A (100)-oriented surface of orthorhombic Ca3GaAl2Sb [Imm2] (6.5 Å film) was studied in SevenNet-l3i5 (machine-learned potential), where its surface energy equals 0.58 J/m². orthorhombic B3Sb2As [Imm2] was studied in PBE0@PBE, where its calculated smallest direct gap equals 2.554 eV. The (110) surface of InN [F-43m] (10.6 Å film) was studied in DFT-PBE (remark: doubtful: it includes the strain energy of another functional's geometry), where its surface energy equals 1.29 J/m². Within DFT-PBE, a (100)-oriented surface of orthorhombic Cu2GeSe3 [Imm2] (6.1 Å film) is found to have a density of states within about 0.2 eV of the Fermi level of 0.408 states/eV per atom. Within rVV10, a neutral Se interstitial in AsSbSe3 [Pnma] (40-atom cell) is found to have a largest shift of a host atom of 1.190 Å. A (001)-oriented surface of rock-salt LaAs (12.2 Å film) was studied in DFT-PBEsol (remark: doubtful), where its density of states within about 0.2 eV of the Fermi level equals 0.062 states/eV per atom. Within DFT-PBEsol, a neutral Mg vacancy in MgCd2ZnS4 [P3m1] (32-atom cell, from the pure elements) is found to have a formation energy of 5.69 eV. Within PBE+D3(BJ), a sheet of HfSe2 [P63/mmc] (4 layers) (remark: doubtful: the cell may not be fully relaxed) is found to have an ionization energy of 5.68 eV. Within DFT-r2SCAN, tetragonal LaPd2Ge2 [I4/mmm] is found to have a lattice constant a of 4.385 Å and a lattice constant c of 10.12 Å. Experiment gives LaPd2Ge2 (I4/mmm) a = 4.338, c = 10.063 Å (CeAl2Ga2 type). Within DFT-PBEsol, SiC3 [P-4m2] is found to have a volume of 7.9 Å³ per atom. Within DFT-r2SCAN, Cu_Pd in pyrite-type PdSe2 (1 in 8) is found to have a substitution energy of 0.39 eV. Within PET-MAD-S 1.6 (machine-learned potential), Sb_Te (next to 3 Mo) in hexagonal TiMoTe4 [P-6m2] (1 in 16) (remark: doubtful: it includes the strain energy of another functional's geometry) is found to have a substitution energy of 0.88 eV. anti-CdI2-type Ti2O [P-3m1] was studied in DFT-PBE, where its lattice constant a equals 2.979 Å, its lattice constant c equals 4.804 Å, its density equals 5.024 g/cm³, its mean distance to the nearest neighbour equals 2.143 Å and its shortest distance between two atoms equals 2.143 Å. As measured, it has a = 2.96 Å (anti-CdI2 type, 298 K) and a density of 5 g/cm³ (hexagonal, X-ray density). A neutral Ti vacancy (next to 2 C and 4 N) in Ti2CN [Pmmn] (32-atom cell) was studied in optB88-vdW, where its density of states within about 0.4 eV of the Fermi level equals 0.225 states/eV per atom. Within MACE-MPA-0 (machine-learned potential), Na2CuF4 [P21/c] is found to have a volume of 13.1 Å³ per atom. Measurements on it find a volume of 12.26 Å³/atom (diffraction). Within DFT-PBEsol, Cd_Al (4-fold site) in rhombohedral PtZnGa2Al2 [R3m] (25% Cd) is found to have a density of states within about 0.4 eV of the Fermi level of 0.343 states/eV per atom. Within mBJ, a neutral Li interstitial in MgCdZn2O4 [Pm] (32-atom cell) is found to have a calculated widest gap near the Fermi level of 2.268 eV and a calculated gap between filled and empty levels of 0.000 eV. A (11-20)-oriented surface of rhombohedral PdAuAl4 [R-3m] (4.2 Å film) was studied in DFT-PBE, where its work function equals 4.48 eV. monoclinic Sc4InB2N7 [Cm] was studied in DFT-PBE, where its density equals 4.150 g/cm³, its mean distance to the nearest neighbour equals 1.869 Å, its lattice constant a equals 13.45 Å, its lattice constant b equals 3.017 Å, its lattice constant c equals 8.388 Å and its β of the conventional cell equals 103.1 °. The (10-10) surface of SnGe [P-3m1] (11.1 Å film, hydrogen-capped) was studied in PET-MAD-S 1.6 (machine-learned potential), where its surface energy relative to the bulk and H2 molecules equals 0.285 J/m². In_Sn in Heusler LiAg2Sn (1 in 8) was studied in PET-MAD-S 1.6 (machine-learned potential), where its substitution energy equals -0.08 eV. A (0001)-oriented surface of rhombohedral In2O3 (4.9 Å film) was studied in HSE06@PBE, where its electron affinity equals 4.28 eV. Experiment gives In2O3 (Ia-3) an electron affinity of 4.5 eV. Within DFT-PBEsol, cubic Na5Li3O4 [P-43m] is found to have a highest zone-centre vibration of the computed cell of 439.9 cm⁻¹. Within DFT-PBE, neutral v_In (next to 4 As) in trigonal In2Ga4As5Sb [P3m1] (36-atom cell) (remark: doubtful: the moment doesn't fit the electron count, so bands are partly filled on this k-mesh) is found to have a net spin moment of the cell of 0.777 μB and a largest spin moment on one atom of 0.134 μB.